Calculated properties

crystal  space group  system  experiment  method  result
Y2In  P63/mmc  -  volume 28.26 Å³/atom (diffraction)  DFT (r2SCAN)  average volume per atom 28.4 A^3/atom
monoclinic Pd3AgBi intermetallic  P2_1/m, monoclinic  -  -  DFT (r2SCAN)  shear modulus 27 GPa; Young's modulus of elasticity 76 GPa
monoclinic Ag4TeSe2  C2/m, monoclinic  -  -  DFT (r2SCAN)  ρ 6.89 g cm⁻³; signed distance to the hull of all other phases (positive above) 62 meV per atom; cohesive energy 2.74 eV per atom
rhombohedral HfCl2 (hafnium dichloride)  R3m, rhombohedral  -  -  HSE06+D3  average volume per atom 19.9 A^3/atom
orthorhombic Mn3Zn11 intermetallic  Immm, orthorhombic  (001) slab  -  DFT (r2SCAN)  vacuum work function 4.43 eV
V5C2  C2/c  -  -  r2SCAN, from the optical spectrum  free-carrier plasma energy 2.14 eV
orthorhombic Ni4Sn intermetallic  Imma, orthorhombic  (121) slab  -  DFT (r2SCAN)  surface formation energy 1.65 J/m²
monoclinic Lu2MoO6 (lutetium molybdenum oxide)  C2/c, monoclinic  -  -  DFT (r2SCAN)  maximum directional lattice thermal conductivity at room temperature from the Boltzmann transport equation with r2SCAN 3.18 W/mK
chalcopyrite CuBSe2  I-42d, tetragonal  -  -  an optimally tuned hybrid with spin-orbit coupling  calculated energy band gap 2.51 eV
rhombohedral Y2AsBr2  R-3m, rhombohedral  spin-orbit: if heavy  -  DFT (r2SCAN)  ρ(300 K) for 8 nm × 8 nm wire (r2SCAN, SOC-corrected where applicable) 38.3 uOhm cm
B3 beryllium telluride  -  -  -  G₀W₀@r2SCAN, with spin-orbit coupling where it matters, at 300 K  m*_DOS (holes, G0W0) 0.60 m₀
Ga4GeSb2Te  I-42m  -  -  DFT (r2SCAN)  static relative permittivity 16.8